Computed values

PtNi₃Ge₄ (platinum nickel germanide) (No. 26), +4.5% strain applied along the [100] axis
functional: DFT (r2SCAN)
volume: 14.2 Å³ per atom

α-AgF₂ (No. 61), +3% equibiaxial strain in (001)
functional: rev-vdW-DF2
volume: 14.4 Å³ per atom
experimental value: unstrained AgF2 (Pbca): volume = 13.59 Å³/atom (diffraction)

Zn₃CdSeTe₃ (No. 156), P = 3 GPa
functional: DFT (PBEsol)
volume: 26.4 Å³ per atom

Ge5Si6C5 (Cm)
functional: GFN1-xTB (tight binding)
volume: 15.6 Å³ per atom

PtNi3SiGe3 (Pm)
functional: PET-OMat-S (machine-learned potential)
volume: 14.1 Å³ per atom

MgCdO₂ (magnesium cadmium oxide) (No. 166)
functional: PET-OMat-S (machine-learned potential)
volume: 11.6 Å³ per atom

SnCdS₂ (tin cadmium sulfide) (No. 123)
functional: DFT (r2SCAN)
volume: 22.2 Å³ per atom

t-VLaO₄
functional: PBE+U
volume: 15.6 Å³ per atom
experimental value: VLaO4 (P21/c): volume = 13.90 Å³/atom (293 K, diffraction)

CdZnS₂ (cadmium zinc sulfide) (No. 160)
functional: DFT (PBE)
volume: 23.1 Å³ per atom

alpha-Sb₂O₃
functional: rev-vdW-DF2
volume: 17.1 Å³ per atom
experimental value: volume = 17.17 Å³/atom (diffraction)

NbCu (P63/mmc)
functional: PW91
volume: 16.7 Å³ per atom

Ti₂HfMoSi₄ (titanium hafnium molybdenum silicide) (No. 25), P = 4 GPa
functional: DFT (PBE)
volume: 15.0 Å³ per atom